## ordered Hg0.5Zn0.5Se0.5Te0.5 (space group No. 24), at 8 GPa
GGA-PBEsol results
remark: without LO-TO splitting
highest optical phonon frequency at Γ: 266 cm⁻¹

## Ba2ZrPdO6 (space group No. 225)
GGA-PBEsol results
remark: without LO-TO splitting
highest optical phonon frequency at Γ: 755 cm⁻¹

## La6MnZnN2 (space group I4/mmm), +2.4% biaxial strain in the (110) plane
MACE-MPA-0 (machine-learned potential) results
remark: without LO-TO splitting
highest optical phonon frequency at Γ: 247 cm⁻¹

## Hf2MoFe (space group Fm-3m)
HSE results
remark: without LO-TO splitting
highest optical phonon frequency at Γ: 193 cm⁻¹

## CdSn2I6 (space group No. 12)
rVV10 results
remark: without LO-TO splitting
highest optical phonon frequency at Γ: 131 cm⁻¹

## MnTe2 (space group P-3m1)
r²SCAN+rVV10 results
remark: without LO-TO splitting
highest optical phonon frequency at Γ: 228 cm⁻¹
experiment: MnTe2 (Pa-3): highest zone-centre phonon = 183 cm⁻¹ (single crystal, polarised Raman scattering)

## Rb3VO4 (space group I-42m), on the lattice of K3VO4
r²SCAN results
remark: without LO-TO splitting
highest optical phonon frequency at Γ: 867 cm⁻¹

## ordered Ga0.75Al0.25As0.75Sb0.25 (space group No. 160)
GGA-PBEsol results
remark: without LO-TO splitting
highest optical phonon frequency at Γ: 336 cm⁻¹